First-principles data

formula	space group	functional	atomic volume [Å³ per atom]	lab value
tetragonal Fe2B	I4/mcm	r2SCAN	9.2	volume = 9.24 Å³/atom (diffraction)
orthorhombic ordered TiI0.5Br1.5	Pmn21	r2SCAN+rVV10	28.1	-
orthorhombic Eu3Mg	Immm	r2SCAN	37.3	-
monoclinic Cu5Si2S7	C2	PBE	18.1	Cu5Si2S7 (Cc): volume = 17.54 Å³/atom (diffraction)
KScBr4	C2/c	r2SCAN	34.7	-
hexagonal CsNdO2	P63/mmc	PBE	20.6	volume = 20.03 Å³/atom (diffraction)
tetragonal Li5OI3	P4/mmm	PBE	20.9	-
hexagonal KPtSb	P63/mmc	r2SCAN	30.2	-
irarsite (IrAsS)	P213	r2SCAN	16.4	-
hexagonal Mn2Fe2SiP	P-6	r2SCAN	11.7	-
elpasolite-type K2NaGaF6	Fm-3m	r2SCAN0	13.6	-
monoclinic OsN2F4	C2/m	r2SCAN	16.3	-